Simulation summary

trigonal lanthanum aluminate (LaAlO3) (P3m1) was studied in PBEsol (remark: without LO-TO splitting), where its highest Γ-point phonon frequency equals 710 cm⁻¹.
orthorhombic HfNbCo2Si2 (Pmc21) was studied in SevenNet-0 (machine-learned potential) (remark: without LO-TO splitting), where its highest Γ-point phonon frequency equals 379 cm⁻¹.
When SnS2 (P-3m1) is measured, the highest zone-centre phonon is 339 cm⁻¹ (single crystal, room-temperature far-infrared reflectivity). Within PBE+D3(BJ), SnS2 (P42/nmc) (remark: without LO-TO splitting) is found to have a highest Γ-point phonon frequency of 373 cm⁻¹.
Measurements on AlN (F-43m) find a highest zone-centre phonon of 646 cm⁻¹ (film, infrared spectroscopic ellipsometry). Within PBE, hexagonal aluminum nitride (AlN) (P63/mmc) (+1.5% strain along [11-20], no Poisson relaxation) (remark: without LO-TO splitting) is found to have a highest Γ-point phonon frequency of 771 cm⁻¹.
TiNiAl2 (I4/mmm) (+1.5% uniaxial strain along [001]) was studied in MEAM (force field) (remark: doubtful: it relaxed to a cell whose proportions differ from the given one's by over 8%; without LO-TO splitting), where its highest Γ-point phonon frequency equals 391 cm⁻¹.
In experiments on MgF2 (rutile, P42/mnm), the highest zone-centre phonon is 511.2 cm⁻¹ (single crystal, 300 K, Raman spectroscopy). fluorite-type magnesium fluoride was studied in r2SCAN (remark: without LO-TO splitting), where its highest Γ-point phonon frequency equals 408 cm⁻¹.
L12 Ni3Ge (Pm-3m) was studied in PBEsol (remark: without LO-TO splitting), where its highest Γ-point phonon frequency equals 297 cm⁻¹.
Within CHGNet 0.3.0 (machine-learned potential), trigonal InGaSb2 (P3m1) ((0001)-plane biaxial strain: -2%) (remark: without LO-TO splitting) is found to have a highest Γ-point phonon frequency of 154 cm⁻¹.